DFT results

## α-trititanium pentoxide
DFT-PBEsol results
volume: 11.3 Å³ per atom
lab value: volume 10.77 Å³/atom (diffraction)

## H4Li4Rh (I4/m, #87), hydrogen-site fluorine (F_H), 1 of 16 replaced
DFT-r2SCAN results
density of states within about 0.4 eV of the Fermi level: 0.125 states/eV per atom